DFT results

According to PET-OMAD-S (machine-learned potential), BaAgIn$_2$ in R3m has a frequency of the lowest Γ-point optical mode (negative values denote imaginary frequencies) of 62.30 1/cm.
Experiment gives Li2ZnCl4 (Fd-3m) a volume of 19.77 Å³/atom (diffraction). At the r2SCAN+D3(BJ) level, lithium tetrachlorozincate (Li$_2$ZnCl$_4$) in P-42m shows a volume per atom of 21.9 Å3/atom.